Computed values

When ZnHgAs2P2 [R3m] (2 + 2 superlattice) is calculated with PBEsol, the volume is 19.9 Å³ per atom. When CdCaP [C2/m] is calculated with PBEsol, the volume is 23.4 Å³ per atom. We ran PET-OMat-S (machine-learned potential) on RhSr2 [Fm-3m] and found that its volume is 33.0 Å³ per atom. When SnCuNi2 [Amm2] is calculated with PBEsol, the volume is 12.8 Å³ per atom. As measured, SnCuNi2 (Fm-3m) has a volume of 13.05 Å³/atom (diffraction). When ScLuNAs [P2/m] (superlattice, 1/1 stacking) is calculated with PBEsol, the volume is 16.1 Å³ per atom. When WTaAs2 [Pmc2_1] (superlattice, 1/1 stacking) is calculated with r2SCAN, the volume is 17.1 Å³ per atom. We ran r2SCAN on A15 GaMo3 and found that its volume is 15.1 Å³ per atom. As measured, it has a volume of 15.11 Å³/atom (300 K, diffraction). We ran PBEsol on Heusler MnCo2Si [Fm-3m] and found that its volume is 10.7 Å³ per atom. In the lab, it shows a volume of 11.09 Å³/atom (diffraction). When EuLiTeH [P4/nmm] is calculated with r2SCAN, the volume is 20.8 Å³ per atom. When Zn2PtY3 [P4/mmm] is calculated with r2SCAN, the volume is 22.0 Å³ per atom. When CoPdSi2 [P21/m] (1 + 1 superlattice) is calculated with PBEsol, the volume is 12.9 Å³ per atom. We ran PET-OMat-S (machine-learned potential) on Cu6PtNiIrCo [Pm] (superlattice, 1/1 stacking) and found that its volume is 12.3 Å³ per atom. We ran PET-OMat-S (machine-learned potential) on RhMn3Zr4 [P4/mmm] and found that its volume is 16.6 Å³ per atom. When PbSnTh2S6 [P-1] (superlattice, 2/2 stacking) is calculated with r2SCAN, the volume is 25.7 Å³ per atom. We ran AM05 on Cr4AlGa [P4/mmm] (1 + 1 superlattice) and found that its volume is 12.1 Å³ per atom. When LiCu3 [I4/mmm] is calculated with PBEsol, the volume is 11.4 Å³ per atom. We ran PBEsol on CaSrGe2O6 [Pmma] (superlattice, 2/2 stacking) and found that its volume is 10.7 Å³ per atom. We ran r2SCAN on Ir6MoMn [P-6m2] (superlattice, 1/1 stacking) and found that its volume is 14.3 Å³ per atom. When Co2IrNb [Ama2] is calculated with PBEsol, the volume is 12.7 Å³ per atom. When Mo2Nb2C3 [R3m] (superlattice, 4/4 stacking) is calculated with PBEsol, the volume is 11.7 Å³ per atom. We ran r2SCAN on CdSiAsP [P-4] (superlattice, 2/2 stacking) and found that its volume is 22.5 Å³ per atom. We ran HSE06 on Nb2InScO8 [P2] (superlattice, 1/1 stacking) and found that its volume is 11.8 Å³ per atom. When CuAu-ordered GaAlN2 (superlattice, 1/1 stacking) is calculated with PBEsol, the volume is 10.9 Å³ per atom. When RbCsC2N2 [Pm] (superlattice, 1/1 stacking) is calculated with HSE06, the volume is 24.4 Å³ per atom.